DFT results

When LaCuSi (P63/mmc) is measured, the volume is 21.41 Å³/atom (diffraction). When hexagonal LaCuSi (space group P-6m2, No. 187) is calculated with r²SCAN, the atomic volume is 21.4 Å3/atom. When NaAgXeO2 (space group P-1) is calculated with r²SCAN, the atomic volume is 25.0 Å3/atom. When triclinic CuScO (space group P-1, No. 2) is calculated with r²SCAN, the atomic volume is 13.1 Å3/atom. We ran r²SCAN on orthorhombic TaSi (space group Cmcm, No. 63) and found that its atomic volume is 15.1 Å3/atom. When orthorhombic Ba<sub>2</sub>CuO<sub>3</sub> (space group Immm, No. 71) is calculated with HSE, the atomic volume is 17.0 Å3/atom. When orthorhombic BaYZrPdAu (space group Cmcm, No. 63) is calculated with r²SCAN, the atomic volume is 31.3 Å3/atom. Experiment gives CaTi2O4 (Cmcm) a volume of 10.87 Å³/atom (diffraction). We ran r²SCAN on tetragonal CaTi<sub>2</sub>O<sub>4</sub> (space group I4<sub>1</sub>22, No. 98) and found that its atomic volume is 11.7 Å3/atom. We ran r²SCAN on orthorhombic TiGe<sub>3</sub>N<sub>5</sub> (space group Pnma, No. 62) and found that its atomic volume is 15.5 Å3/atom. When Ca2Sc2O5 (space group P21/m) is calculated with r²SCAN, the atomic volume is 12.3 Å3/atom. We ran r²SCAN on monoclinic GdIn<sub>3</sub>O<sub>6</sub> (space group Pc, No. 7) and found that its atomic volume is 13.1 Å3/atom. As measured, Ti3O5 (Cmcm) has a volume of 10.77 Å³/atom (diffraction). When monoclinic Ti<sub>3</sub>O<sub>5</sub> (trititanium pentoxide) (space group C2, No. 5) is calculated with r2SCAN+U, the atomic volume is 10.9 Å3/atom. When monoclinic RuSF<sub>2</sub> (space group P2<sub>1</sub>/m, No. 11) is calculated with r2SCAN+rVV10, the atomic volume is 14.2 Å3/atom.